Simulation summary

1. ScTaO4 in C2/c, -3.6% biaxial strain in (001), no Poisson relaxation: DFT-LDA calculated bandgap 3.66 eV
2. TiTaSb in I4/mmm: HSE06 hybrid DFT calculated bandgap 0.00 eV
3. ordered Sr0.25Ca0.75S in P4/mmm, uniaxial [110] strain of -1.5%: BEEF-vdW volume per atom 24.7 Å3/atom
4. In2NP in P3m1, +1.5% biaxial strain in (0001), no Poisson relaxation: SevenNet-0+D3(BJ) (machine-learned potential) total energy per atom referenced to zero strain 4.836 meV per atom, average in-plane stress (tensile positive) 2.476 GPa
5. CuAl7 in Fmmm: PET-OMat-S (machine-learned potential) formation enthalpy -0.01 eV atom⁻¹
6. CdTiTeO6 in P312: DD-r2SCANH calculated bandgap 4.62 eV
7. thortveitite-type Cd2V2O7: r2SCAN meta-GGA volume per atom 14.2 Å3/atom; vs experimental value: Cd2V2O7 (P-1): volume 12.79 Å³/atom (296 K, diffraction)
8. ordered NaSn0.5Ge0.5I3 in R3: DFT (PBEsol) C13 16.33 GPa, C33 28.52 GPa, C44 10.85 GPa, ν_VRH 0.328, polycrystalline longitudinal sound velocity 2.537 km/s, polycrystalline transverse sound velocity 1.284 km/s
9. BaScAgS2Se in Cmcm, pressurized to 1 GPa: r2SCAN meta-GGA (remark: without LO-TO splitting) highest phonon wavenumber at q = 0 (without LO–TO splitting) 309 1/cm
10. ScRhZn4 in F-43m, uniaxial [001] strain of +2.4%: r2SCAN meta-GGA total energy per atom referenced to zero strain 5.387 meV per atom, σ (uniaxial, tension positive) 4.948 GPa
11. Al7As4Sb3 in R3m: DFT (PBEsol) C13 33.59 GPa, C33 123.4 GPa, C44 29.57 GPa, ν_VRH 0.270, Vickers hardness (empirical model) 5.108 GPa, polycrystalline longitudinal sound velocity 5.196 km/s
12. Zr6Mn2FeRh3 in Cmmm: MACE-MPA-0 (machine-learned potential) G_VRH 51.44 GPa, isotropic Young's modulus in the Voigt–Reuss–Hill (VRH) scheme 137.3 GPa, frequency of the highest optical mode at Γ in the computed cell 215.4 1/cm, ΔH_mix relative to Zr2MnRh (P4/mmm) and Zr2FeRh (P4/mmm) -2.839 meV per atom, ν_VRH 0.335, polycrystalline longitudinal sound velocity 4.980 km/s